Compound; Space group; System; Theory; Calculated smallest direct gap [eV]; lab value
AlB2N3; I-4m2; under biaxial strain of +1% in the (100) plane; PBEsol+D3(BJ); 3.381; -
AlB3N4; P-4m2; -0.75% biaxial strain in the (100) plane; PBE0@PBE; 5.434; -
ScAlAs2; P3m1; -; HSE06 hybrid DFT; 2.483; -
antifluorite Na2Se; Fm-3m; -; HSE06@PBE; 2.932; -
RbO3Cl; R3m; -; GW (G0W0 from PBE); 8.609; -
Al2AsSb; P-4m2; +2% biaxial strain in the (001) plane; revPBE; 0.720; -
ZnSiN2; P3m1; -1% biaxial strain in the (10-10) plane; HSE06 hybrid DFT; 2.059; -
stishovite (silica); P42/mnm; -; GW (G0W0 from PBEsol); 8.254; optical gap = 8.75 eV (single crystal, 290 K, optical absorption threshold)
CdZnO2; I41/amd; on the lattice of MgZnO2; DFT (PBEsol); 2.702; -
α-cesium chloride; Pm-3m; P = 4.5 GPa; HSE06 hybrid DFT; 6.308; CsCl (Pm-3m) at ambient pressure: band gap = 8.2 eV
zincblende beryllium sulfide; F-43m; -; HSE06 hybrid DFT; 6.832; -
2H-silver cobalt oxide; P63/mmc; -; PBE+D2; 0.624; -
cubic potassium zinc fluoride; -; -; GW (G0W0 from LDA); 9.323; -
magnesium germanium nitride; R-3m; +0.8% [0001] uniaxial strain; DFT (PBE); 2.569; MgGeN2 (Pna21): band gap = 4.28 eV (film, optical transmittance)
ordered Ga0.5Al0.5N; P4/mmm; -1% [001] uniaxial strain; HSE06@PBE; 3.379; -
ordered Si0.5Sn0.5; P-6m2; (0001) biaxial strain, ε_∥ = -2.4%, ε_⊥ = 0; PBE+D3(BJ); 0.506; -
hexagonal Li3Sb; P63/mmc; -; HSE06@PBE; 2.531; Li3Sb (Fm-3m): smallest direct gap = 3.1 eV (film, optical)
ScAuO2; P63/mmc; -; DFT (PBEsol); 1.930; -
YSeH; P-6m2; -; revPBE; 1.938; -
w-BN; P63mc; -; DFT (PBEsol); 8.213; BN (hexagonal (h-BN), P63/mmc): smallest direct gap = 6.45 eV (film, doped, 300 K, photocurrent excitation spectroscopy)
lithium phosphide; Fm-3m; -; GW (G0W0 from PBE); 4.376; -
zinc-blende AlP; F-43m; +0.5% biaxial strain in the (001) plane; DFT (PBEsol); 3.053; unstrained AlP (cubic, F-43m): smallest direct gap = 3.6 eV (4.2 K, at Γ point)
ordered In0.25Ga0.75P; P-4m2; -; r2SCAN+D3(BJ); 1.823; -
CsBr2F; P4/mmm; +3% biaxial strain in the (001) plane; DFT-LDA; 1.750; -